First-principles data

When rhombohedral CdCl₂ [R3̄m] is calculated with LDA, the theoretical lowest direct bandgap is 3.526 eV. Experimentally, CdCl2 (R-3m) has a band gap of 6.4 eV (single crystal, near-normal-incidence reflectance).
We ran PET-OMat-S (machine-learned potential) on Pd3CoB4 [Pm] and found that its min. optical phonon freq. at Γ (imag. as negative) is 95.34 cm⁻¹.
We ran LDA on B1 InN and found that its volume per atom is 12.3 Å^3/atom. Experiment gives InN (P63mc) a volume of 15.39 Å³/atom (diffraction).
When trigonal GaAl₅P₃As₃ [P3m1] ((0001) plane strained biaxially by +2%) is calculated with r2SCAN+rVV10, the hole effective mass (harmonic mean over directions) is 0.302 mₑ.
When monoclinic CeYCo₄Si₄ [C2/m] ((001) plane strained biaxially by -2%) is calculated with LDA, the a-axis length is 10.15 Å, the length of lattice vector b is 3.761 Å, the lattice parameter c is 7.773 Å, the D_calc is 6.940 g/cc, the mean NN distance is 2.360 Å and the min. Si–1NN distance is 2.211 Å.
When SnGeSi6 [P-42m] is calculated with GFN1-xTB (tight binding), the volume per atom is 23.3 Å^3/atom.
We ran r2SCAN on a 2D slab of HfTiS₄ (remark: doubtful) and found that its electron effective mass is 0.46 mₑ.
When rock-salt GeSe (at p = 4.5 GPa) is calculated with MACE-MPA-0 (machine-learned potential), the volume per atom is 21.3 Å^3/atom. When GeSe (Pnma) at ambient pressure is measured, the volume is 22.91 Å³/atom (diffraction).
We ran PBEsol on theta-Al₂O₃ [C2/m] ((001) plane strained biaxially by +1%) and found that its a-axis length is 11.93 Å, its length of lattice vector b is 2.950 Å, its lattice parameter c is 5.610 Å, its D_calc is 3.538 g/cc, its mean NN distance is 1.797 Å and its min. O–1NN distance is 1.762 Å. When Al2O3 (C2/m) is measured, a = 11.795, b = 2.91, c = 5.621 Å (powder, diffraction structure refinement, on the paper's own axes). When unstrained Al2O3 (θ, C2/m) is measured, the density is 3600 kg/m³ (approximate value).
When orthorhombic SnSi₇ [Amm2] is calculated with GW (G0W0@PBEsol), the theoretical lowest direct bandgap is 0.752 eV.
We ran rev-vdW-DF2 on orthorhombic BN [Fmm2] (+2.4% biaxial strain in (010), no Poisson relaxation) and found that its energy relative to the unstrained structure is 32.21 meV atom⁻¹ and its ⟨σ∥⟩ (tension positive) is 23.04 GPa.
When hexagonal Ba₂Ag₂CSe [P6̄m2] (at p = 1 GPa) is calculated with PBE, the volume per atom is 25.1 Å^3/atom.
We ran PBEsol on Lu2RhCoC2 [Pmmm] (-1.5% biaxial strain in the (100) plane) and found that its volume per atom is 14.0 Å^3/atom.
We ran rSCAN on orthorhombic LaRe₂SiC [Cmcm] and found that its volume per atom is 16.4 Å^3/atom.
When trigonal In₂GaAlN₄ [P3m1] ((0001) plane strained biaxially by -0.8%) is calculated with HSE06@PBE, the theoretical electronic band gap is 1.49 eV.
When a 2D slab of ZrSSe (strained -0.8% along both in-plane axes) is calculated with HSE06@PBE, the theoretical electronic band gap is 1.39 eV.
We ran PBE+D3(BJ) on CdZnGa4O8 [C2/m] (+1% biaxial strain in the (001) plane) (remark: doubtful) and found that its hole effective mass (harmonic mean over directions) is 1.658 mₑ.
We ran PW91 on B2 TiCu [Pm-3m] (remark: doubtful) and found that its average DOS within approximately ±0.2 eV of the Fermi level is 0.778 states/eV per atom and its spin polarisation near the Fermi level is -3.35 %.
We ran MACE-MPA-0 (machine-learned potential) on CdSiO3 [R-3c] and found that its E_form is -1.98 eV atom⁻¹. In the lab, CdSiO3 (phase not stated) shows a formation enthalpy of -271.06 kcal/mol (298 K).
We ran PBE0@PBE on tetragonal TlPbI₂Br [P4/mmm] (at p = 1.5 GPa) and found that its theoretical electronic band gap is 2.07 eV.
When a sheet of HfZrSeS3O2 (-2% biaxial strain in its plane) is calculated with HSEsol, the theoretical lowest direct bandgap is 2.010 eV.
We ran PBE on Ta2NbCrN4 [P3m1] (-2.25% biaxial strain in the (11-20) plane, other dimensions held) and found that its average DOS within approximately ±0.2 eV of the Fermi level is 0.340 states/eV per atom, its spin polarisation near the Fermi level is -20.20 %, its maximum local spin moment is 1.352 μ_B, its energy relative to the unstrained structure is 22.75 meV atom⁻¹ and its ⟨σ∥⟩ (tension positive) is -13.32 GPa.
When rhombohedral MgInAlO₄ [R3m] is calculated with PBEsol+D3(BJ) (remark: doubtful: it includes the strain energy of another functional's geometry), the E_form is -2.52 eV atom⁻¹.
When rhombohedral Li₂VNbO₆ [R3] is calculated with HSEsol, the theoretical lowest direct bandgap is 4.033 eV.